Calculated properties

We ran PBEsol on Be2CdMgSe4 (space group No. 156) and found that its bulk elastic modulus is 59 GPa.

When GaInSe2Te (space group No. 8) is calculated with r²SCAN+D3(BJ), the volume is 27.4 Å³ per atom.

We ran PBEsol on CdKS4SnTl (space group No. 23) and found that its direction-averaged hole mass m_h (harmonic mean) is 3.302 mₑ, its polycrystalline shear modulus in the Voigt-Reuss-Hill approximation is 14.64 GPa, its VRH-averaged elastic modulus E is 37.57 GPa, its ν_VRH is 0.283 and its longitudinal wave speed c_L in a polycrystal is 3.093 km/s.

When AsTeY (space group No. 62) (+1.5% [001]/[100] shear strain) is calculated with PBEsol (remark: doubtful), the spectral reflectance at 589 nm is 34.21 % and the k (589 nm) is 1.589.

We ran r2SCAN on AgAlTe4Zn2 (space group No. 121) and found that its bulk elastic modulus is 49 GPa.

We ran optB86b-vdW on Ba2OTe (space group No. 129) ((001) biaxial strain, ε = -3%) and found that its volume is 30.0 Å³ per atom. In the lab, unstrained Ba2OTe (P4/nmm) shows a volume of 31.49 Å³/atom (200 K, diffraction).

We ran r2SCAN on Co4Ga3Sn (space group No. 123) and found that its density of states N(E) averaged over approximately E_F ± 0.2 eV is 0.528 states/eV per atom.

When BiScTa (space group No. 139) is calculated with r2SCAN, the crystallographic density D_x is 10.85 g cm⁻³, the mean nearest-neighbour distance is 2.947 Å, the lattice constant a is 4.155 Å, the c lattice constant is 15.41 Å and the mean distance d_avg of the 12 nearest atoms from the Ta site is 3.070 Å.

When Ag2InSbSe4 (space group No. 119) ((001) biaxial strain, ε = +1%) is calculated with HSE06, the density of states N(E) averaged over approximately E_F ± 0.2 eV is 0.163 states/eV per atom.

When Al4CoMn8Ni3 (space group No. 215) (+1.6% [110] uniaxial strain) is calculated with SevenNet-0 (machine-learned potential), the E_strained − E_unstrained is 0.654 meV atom⁻¹ and the σ (uniaxial, tension positive) is 1.338 GPa.

We ran rMS-RPBEl on Nb4CrMn3 (space group P4/mmm) and found that its calculated band-gap energy is 0.00 eV.

We ran r2SCAN on C8H6N2O2Te4 (space group No. 2) (pressurized to 1.5 GPa) and found that its density of states N(E) averaged over approximately E_F ± 0.4 eV is 0.067 states/eV per atom.

When 10H-zinc(II) sulfide (+0.75% [11-20]/[1-100] shear strain) is calculated with r2SCAN, the mean nearest-neighbour distance is 2.331 Å, the shortest S nearest-neighbour distance is 2.331 Å and the largest S–ligand distance in the first coordination shell is 2.338 Å.

We ran r2SCAN on CoO4Pt (space group No. 109) (spin polarization neglected) (remark: doubtful) and found that its density of states N(E) averaged over approximately E_F ± 0.4 eV is 0.594 states/eV per atom and its total energy with respect to the ferromagnetically initialised solution is 22.65 meV per Co atom.

We ran PBEsol on Al2Ga2N3P (space group No. 160) ((0001) biaxial strain, ε = -1%) and found that its volume is 12.6 Å³ per atom.

When Cd4MgS4Te (space group No. 160) (-1.2% [0001] uniaxial strain) is calculated with MACE-MPA-0 (machine-learned potential), the E_strained − E_unstrained is 0.638 meV atom⁻¹ and the σ (uniaxial, tension positive) is -0.611 GPa.